DFT results

## trigonal molybdenum tungsten oxide Mo2WO9 (space group #164), under 7.5 GPa pressure
DFT (PBEsol) results
remark: doubtful: the gap is so narrow that the bands may be crossed or inverted
calculated min. direct gap: 0.335 eV

## orthorhombic ordered Si0.5Ge0.5 (space group #51), biaxially strained by +2.4% in the (100) plane
PET-MAD-S 1.6 (machine-learned potential) results
remark: without LO-TO splitting
highest-frequency Γ mode without LO–TO splitting: 469 cm^-1
lab value: Si0.5Ge0.5 (diamond-type random alloy, Fd-3m): highest zone-centre phonon = 490 cm⁻¹ (film, 300 K, Raman scattering)

## trigonal ordered WSe1.75Te0.25 (space group #156)
PBE+D3(BJ) results
calculated E_gap: 0.68 eV

## orthorhombic calcium dihydride
DFT (PBEsol) results
cell length a: 5.808 Å
b-axis lattice constant: 3.532 Å
c: 6.682 Å
volumetric mass density: 2.040 g/cm3
mean nearest-neighbour distance: 2.269 Å
lab value: a = 5.97, b = 3.602, c = 6.834 Å (150 K, diffraction, on the paper's own axes), density = 1.9 g/cm³ (distorted PbCl2 type)

## monoclinic ordered Ge0.25Si0.75O2 (space group #5), biaxially strained by +2.4% in the (001) plane
GW (G₀W₀@PBE) results
calculated E_gap: 8.14 eV

## cubic perovskite CsCdBr3 (space group Pm-3m)
SCAN results
atomic volume: 33.7 Å^3/atom
lab value: volume = 30.28 Å³/atom (diffraction)

## orthorhombic scandium aluminum phosphide Sc2AlP3 (space group #71)
PET-OMat-S (machine-learned potential) results
G_VRH: 58.22 GPa
Young's modulus (Voigt–Reuss–Hill average): 144.6 GPa

## orthorhombic cadmium zinc oxide CdZn2O3 (space group #36), (001)-plane biaxial strain: +2%, cell clamped out of plane
MACE-MPA-0 (machine-learned potential) results
elastic strain energy: 8.322 meV per atom
mean biaxial stress (tension positive): 4.671 GPa

## hexagonal zinc monosulfide (ZnS) (space group #186), biaxially strained by +3% in the (0001) plane
DFT (PBEsol) results
calculated min. direct gap: 1.755 eV
lab value: unstrained ZnS (zinc blende, F-43m): band gap = 3.7 eV

## cubic zirconium monophosphide (ZrP) (space group #225)
DFT (PBEsol) results
bulk elastic modulus: 148 GPa

## tetragonal calcium manganese silicide CaMnSi (space group #129), [001] axis strained uniaxially by +1.5%
revPBE results
N(E) within ~0.2 eV of EF: 0.656 states/eV per atom
spin polarization near the Fermi level: -32.15 %
largest atomic spin magnetic moment: 2.484 μ_B
lab value: unstrained CaMnSi (P4/nmm): ordered moment = 3.3 μB (for Mn, roughly, by neutron diffraction)

## wurtzite cadmium monosulfide
DFT (PBE) results
lowest zone-centre optic mode frequency (negative when imaginary): 40.98 cm^-1